Computed values

Calculations on In₂₄As₇PO₅₆ (C2) with HSE06 yield a calculated band gap of 2.53 eV.
With HSE06, we obtain for Ca₂Sb₂O₅ (P2₁/m) a calculated band gap of 2.84 eV.
Calculations on CdIn4As4S (R3m) with HSE06 yield a calculated band gap of 0.42 eV.
With G0W0 with spin-orbit coupling, we obtain for dolomite-type SrSn(BO₃)₂ a calculated band gap of 6.92 eV.
With HSE06, we obtain for thallium tin sulfide (Tl₂Sn₂S₅) (C2/c) a calculated band gap of 2.12 eV. Experimentally, Tl2Sn2S5 (C2/c) has a band gap of 1.17 eV.
With r2SCANh, we obtain for copper nickel oxide (CuNi₂O₄) (C2/m) a calculated band gap of 0.49 eV.
Calculations on ordered Mg₀.₅Cd₀.₅Se (P4̄m2) with HSE06 yield a calculated band gap of 2.45 eV.
Calculations on gadolinium tin oxide (Gd₃SnO) (Pnma) with HSE06 yield a calculated band gap of 0.00 eV.
Calculations on intermetallic Ta₃Nb₂Re (Cmmm) with r2SCAN yield a calculated band gap of 0.00 eV.
With r2SCANh, we obtain for Ba₂₄SnGe₇O₄₀ (I4̄m2) a calculated band gap of 3.92 eV.
Calculations on wurtz-stannite Li₂CdGeO₄ with r2SCAN yield a calculated band gap of 3.06 eV.
Calculations on LiNb₃O₈ (lithium triniobate) (P2₁/c) with G0W0 with spin-orbit coupling yield a calculated band gap of 4.82 eV. When it is measured, the band gap is 3.76 eV (powder, diffuse reflectance).
With r2SCAN+rVV10, we obtain for thallium indium sulfide (TlInS) (P31m) a calculated band gap of 0.00 eV.
With r2SCAN, we obtain for zirconium cadmium carbide (Zr₄CdC₃) (P6₃/mmc) a calculated band gap of 0.00 eV.
With HSE06, we obtain for orthorhombic calcium dichloride (Pnnm) a calculated band gap of 7.03 eV. In the lab, CaCl2 (Pnnm) shows a band gap of 10.5 eV (single crystal, XPS and quantum yield).
Calculations on gallium vanadium oxide (GaV₃O₉) (C2/c) with HSE06 yield a calculated band gap of 3.95 eV.
With r2SCAN, we obtain for silver gallium aluminum oxide (Ag₂GaAlO₄) (P2/c) a calculated band gap of 1.52 eV.
With DD-r2SCANH with spin-orbit coupling, we obtain for LaYSiO₄(CN₂) (P2₁/c) a calculated band gap of 6.36 eV.
Calculations on Ca2ZrTiSi2O10 (P-1) with HSE06 yield a calculated band gap of 5.05 eV.
Calculations on manganese titanium selenide (MnTiSe₄) (P2/m) with HSE06 yield a calculated band gap of 0.00 eV.
With r2SCANh, we obtain for Be₁₆PbSi₁₅As₁₆P₁₆ (P1) a calculated band gap of 1.72 eV.
Calculations on Pd5GaAl2 (Cmmm) with r2SCAN yield a calculated band gap of 0.00 eV.
With r2SCAN, we obtain for Nb2Mo2AlC3 (P63/mmc) a calculated band gap of 0.00 eV.
With HSE06, we obtain for Ca₃₅NbN₁₂Te₁₈ (P1) a calculated band gap of 1.49 eV.